When a neutral antimony antisite on the silicon site (SbSi) (site 2 of 2) in La5Si2Sb (Fmmm, no. 69) (32-atom cell) is calculated with r2SCAN (remark: doubtful: the cells may differ in a second way, such as a distortion that only some of them made, so their differences needn't come from the stated change), the mean outward shift of the defect site's first shell of neighbours is 0.069 Å and the largest shift of a host atom is 0.298 Å.
When BaEu3Ti4O10 (I4/mmm, no. 139) is calculated with r2SCAN, the formation energy is -3.16 eV/atom.
We ran PBEsol on A15 niobium-germanium and found that its volume is 16.6 Å³/atom. Measurements on Nb3Ge (Pm-3n) find a volume of 17.25 Å³/atom (diffraction).
We ran HSE06 on the neutral aluminum self-interstitial (Al_i) in Ga6AlAs4Sb3 (P1, no. 1) (28-atom cell, from the pure elements) (remark: doubtful: it includes the strain energy of another functional's geometry) and found that its formation energy is 3.11 eV.
When TaNb5 (F-43m, no. 216) is calculated with MACE-MPA-0 (machine-learned potential), the formation energy is 0.20 eV/atom.
When a germanium-on-aluminum substitution (GeAl) (next to 6 Al, 4 Co, 2 Ni and 2 Ru) in Ru2Co3NiAl6 (Pmmm, no. 47) (1 in 12) is calculated with r2SCAN, the lattice constant a is 2.928 Å, the lattice constant b is 5.778 Å, the lattice constant c is 8.577 Å, the mean distance from the doped site to its 14 nearest neighbours is 2.662 Å and the change in volume per atom is 0.113 %.
When substitutional nickel (NiSn) in α-tin (Fd-3m, no. 227) (1 in 32) is calculated with HSE06, the density of states within about 0.4 eV of the Fermi level is 0.236 states/eV per atom.
We ran r2SCAN on a neutral Sn vacancy (site 6 of 8) in Au3Cu5Sn8 (P3m1) (48-atom cell, from the pure elements) and found that its formation energy is 1.15 eV.
When TlAuI6 (C2/m, no. 12) is calculated with LDA (remark: doubtful: it relaxed to a cell whose proportions differ from the given one's by over 8%), the volume is 35.3 Å³/atom.
When a cadmium-on-tin substitution (CdSn) in Hf3C2Sn (P6_3/mmc, no. 194) (1 in 6) is calculated with r2SCAN, the substitution energy is 0.39 eV.
We ran HSE06 on a neutral Mo interstitial in MoI3 (Pmmn) (32-atom cell, Mo-rich) (remark: doubtful: it includes the strain energy of another functional's geometry) and found that its formation energy is 2.90 eV.
We ran HSE06 on TaW3GeSi7 (P4mm) and found that its formation energy is -0.32 eV/atom.
When Ni substituting for Zr in ZrB2 (P-3m1) (1 in 18) is calculated with GAM (remark: doubtful: it includes the strain energy of another functional's geometry), the substitution energy is 5.18 eV.
We ran r²SCAN+rVV10 on a nickel-on-platinum substitution (NiPt) (site 2 of 4) in Sc2NbPt9 (P4/mmm, no. 123) (1 in 18) and found that its substitution energy is 0.85 eV.
When the (001) surface of Ta2Pd (P4/nmm) (9.3 Å film) is calculated with r²SCAN+D3(BJ)-ATM, the surface energy is 3.73 J/m2.
We ran PBEsol on a neutral mercury vacancy (VHg) (site 2 of 2) in Cd2HgS3 (Cm, no. 8) (36-atom cell) and found that its mean outward shift of the defect site's first shell of neighbours is -0.145 Å and its largest shift of a host atom is 0.157 Å.